Simulation summary

ZrO2 (zirconium oxide) (space group Pnma) | r²SCAN | a 6.515 angstrom | cell length b 4.020 angstrom | unit cell dimension c 9.725 angstrom | crystal density 3.213 g/cm3 | mean NN distance 1.999 angstrom | shortest interatomic distance involving Zr 1.955 angstrom [observed: ZrO2 (baddeleyite, P21/c): density = 5.69 g/cm³ (pigment, specific gravity)]
CoNiAl2 (space group Fm-3m) | optB88-vdW | electronic density of states near the Fermi level (within about 0.2 eV) 0.646 states/eV per atom | average electron speed at the Fermi level 4.033 10⁵ m/s | spin polarisation in the vicinity of the Fermi level -19.07 % | isotropic shear modulus μ (Hill approximation) 59.28 GPa | VRH Young's modulus 158.7 GPa | elastic stiffness c11 189.5 GPa
Cu2ZnSnS4 (copper zinc tin sulfide) (space group I-42m), under biaxial strain of +0.8% in the (001) plane | CHGNet 0.3.0 (machine-learned potential) | E_strain 0.318 meV per atom | average of the two in-plane principal stresses (tension taken as positive) 0.259 GPa
TiTaO4 (titanium tantalum oxide) (space group Pmn21), under biaxial strain of -1% in the (100) plane | LAK | electronic density of states near the Fermi level (within about 0.4 eV) 0.368 states/eV per atom | spin polarisation in the vicinity of the Fermi level 47.90 % | largest on-site spin moment 0.488 Bohr magnetons
B1 LiCl | GGA-PBE | Poisson's ratio from the Hill-averaged bulk and shear moduli 0.218 | longitudinal sound speed in the polycrystalline material 5.451 km/s | polycrystalline transverse sound velocity 3.275 km/s | Debye temperature (elastic) 418.0 K [observed: Poisson's ratio = 0.248 (NaCl structure, polycrystal, 298 K, Voigt-Reuss-Hill average of single-crystal constants, from single-crystal elastic constants), longitudinal speed of sound = 5.17 km/s (rock salt, 300 K, Hill average of single-crystal constants, ultrasonic pulse), transverse speed of sound = 3.058 km/s (298 K), Debye temperature = 422 K (calorimetric, low-temperature limit)]
ReMoSe4 (rhenium molybdenum selenide) (space group P-6m2) | r²SCAN | electronic density of states near the Fermi level (within about 0.2 eV) 0.539 states/eV per atom
Bi3SbTe6 (space group Cm), (100)-plane biaxial strain: +2%, cell clamped out of plane | GFN1-xTB (tight binding) | E_strain 7.152 meV per atom | average of the two in-plane principal stresses (tension taken as positive) 1.758 GPa
PbSrFeBiO6 (space group F-43m) | GGA-PBE (remark: not the ground state) | largest on-site spin moment 2.441 Bohr magnetons
AuSbPI (space group Pmc21), at 4 GPa | PBE+D3(BJ) | volume per atom 23.0 Å3/atom
HfTiSe4 (hafnium titanium selenide), 2D slab, uniaxial ε = +1% along the shortest lattice translation | GGA-PBE | a 3.699 angstrom | cell length b 6.330 angstrom | mean NN distance 2.606 angstrom | geometric thickness (center to center of the outermost atoms) 3.157 angstrom | minimum distance from Hf to its nearest neighbors 2.663 angstrom | longest Hf–neighbour distance in the first coordination sphere 2.673 angstrom
PbSn3O8 (lead tin oxide) (space group Cmmm) | GGA-PBE | heat of formation -1.23 eV per atom
Ag-In compound AgIn (space group P3m1), +0.8% [0001] uniaxial strain | SCAN | average electron speed at the Fermi level 9.804 10⁵ m/s | E_strain 0.325 meV per atom | axial stress under uniaxial loading (tensile positive) 0.461 GPa